DFT results

ScAlN2 [P3m1], (11-20) surface, 5.0 Å film / WC / CBM depth below vacuum 2.29 eV
α-Bi2O3 [P2_1/c, No. 14], (010) slab, thickness t = 8.1 Å / PBEsol / CBM depth below vacuum 2.68 eV
portlandite (CaH2O2), 2D sheet, 1L / r2SCAN+D3(BJ) / CBM depth below vacuum 0.75 eV
CuCl, slab model of the (110) surface, thickness ~9 Å, Br replacing the outermost Cl atoms / PBEsol / CBM depth below vacuum 4.06 eV
rock-salt CsCl [Fm-3m, No. 225], (110) slab, thickness t = 17.5 Å / HSE06+D3(BJ) / CBM depth below vacuum 1.08 eV
SrSnS3 [Pnma, No. 62], (010) slab, thickness t = 3.9 Å / LDA / CBM depth below vacuum 4.28 eV
Ge3Sn [P3m1, No. 156], (11-20) slab, H-terminated 8.3 Å slab / r2SCAN+SOC / CBM depth below vacuum 3.38 eV
orthorhombic GeS, 2D sheet, layer count 4 / HSE06 / CBM depth below vacuum 3.33 eV [measured: GeS (Pnma): electron affinity = 4.11 eV (photoemission ionisation energy minus band gap)]